We ran PBEsol+D3 on orthorhombic ordered Cd0.5Hg0.5Se in No. 31 (remark: doubtful: this method may have relaxed the cell to another structure than the given one) and found that its wavenumber of the lowest-lying optical phonon at the Brillouin zone centre (negative if imaginary) is 16.33 cm^-1.

We ran DFT (PBEsol) on tetragonal Rh2Si2Th in No. 139 and found that its atomic volume is 16.7 Å^3/atom.

When CdSnSi2O7 in C2 is calculated with r2SCAN meta-GGA, the computed band gap E_g is 3.57 eV.

When MgGeN2 in R3m is calculated with MACE-MPA-0 (machine-learned potential), the heat of formation is -0.44 eV/atom.

We ran DFT (PBEsol) on orthorhombic Si4TaTi2Zr in No. 47 (pressurized to 8 GPa) and found that its distance from Si to its farthest first-shell neighbor is 2.892 angstrom and its volume change is -5.000 %.

When trigonal AlCuTi in No. 156 is calculated with r2SCAN meta-GGA, the K_0 is 115 GPa.

When orthorhombic Ge2Ir3Ni2Si3 in No. 65 is calculated with PBE+D3(BJ), the ρ is 11.16 g/cm³, the mean distance to the closest neighbouring atom is 2.414 angstrom, the a is 3.999 angstrom, the lattice parameter b is 24.30 angstrom, the unit-cell parameter c is 2.828 angstrom and the mean distance between the Ir site and its first-shell neighbors is 2.626 angstrom.

When monoclinic Ag2GeS3 in No. 9 is calculated with DFT (PBE), the electron band mass is 0.09 m₀.

We ran optB88-vdW on HgZn3S3Se in P3m1 (+3% uniaxial strain along [1-100]) and found that its hole effective mass (harmonic mean over directions) is 0.366 m₀.

When Hf2ZrO6 in P-3m1 (on the lattice of Hf2TiO6) is calculated with HSE03, the computed band gap E_g is 5.14 eV.

When hexagonal Pt3Sn2Zn3 in No. 187 is calculated with DFT (PBEsol), the heat of formation is -0.28 eV/atom.

When NbSi3C2Ge2 in Amm2 is calculated with PET-OMat-S (machine-learned potential) (remark: doubtful: it relaxed to a cell whose proportions differ from the given one's by over 8%), the heat of formation is 0.31 eV/atom.

When hexagonal MoPb2 in No. 181 (uniaxial [1-100] strain of -0.75%) is calculated with DFT (PBEsol), the a is 5.406 angstrom, the unit-cell parameter c is 7.562 angstrom, the ρ is 13.21 g/cm³, the mean distance to the closest neighbouring atom is 2.954 angstrom, the minimum distance from Pb to its nearest neighbors is 2.953 angstrom and the distance from Pb to its farthest first-shell neighbor is 3.774 angstrom.

We ran MACE-MPA-0 (machine-learned potential) on trigonal Al2Ga3InP6 in No. 156 and found that its shear modulus (VRH average) is 40.06 GPa, its Young's modulus (Voigt–Reuss–Hill average) is 103.3 GPa, its elastic stiffness c11 is 141.9 GPa, its elastic stiffness c12 is 55.52 GPa, its elastic stiffness c13 is 46.92 GPa and its elastic stiffness c33 is 153.5 GPa.

When α-PbO2-type titanium(IV) oxide is calculated with PBEsol0, the computed band gap E_g is 4.81 eV. Experimentally, TiO2 (Pbcn) has an optical gap of 3.18 eV (nanostructure, roughly, taken as an indirect gap, at an unstated temperature, by EELS and diffuse reflectance, on a nanocrystalline powder).

We ran DFT (PBE) on hexagonal Co3Li2NbO8 in No. 186 (uniaxial [11-20] strain of -1.2%) and found that its atomic volume is 9.6 Å^3/atom.

We ran DFT (PBE) on cubic dirubidium telluride in No. 225 (lattice fixed to that of K2Te) and found that its computed min. direct gap is 2.484 eV.

We ran DFT (PBEsol) on orthorhombic CGe4Si5 in No. 44 and found that its atomic volume is 18.5 Å^3/atom.

When rhombohedral aluminum monophosphide in No. 166 is calculated with DFT (PBE), the wavenumber of the lowest-lying optical phonon at the Brillouin zone centre (negative if imaginary) is 89.37 cm^-1.

When tetragonal BaCo2F8 in No. 139 is calculated with PBE+U, the heat of formation is -2.73 eV/atom.

When rutile-type cobaltous fluoride (lattice fixed to that of MnF2) is calculated with r2SCANh, the magnetization M is 0.00 μ_B/atom.

When Zr2Sn2SSe7 in Cm is calculated with PBE+D3(BJ), the computed band gap E_g is 0.00 eV.

When tetragonal IrNa4O4 in No. 87 (pressurized to 15 GPa) is calculated with DFT (PBEsol), the volume change is -15.72 %.

We ran DFT (PBE) on tetragonal AlBa2Se6Ta in No. 123 and found that its atomic volume is 26.9 Å^3/atom.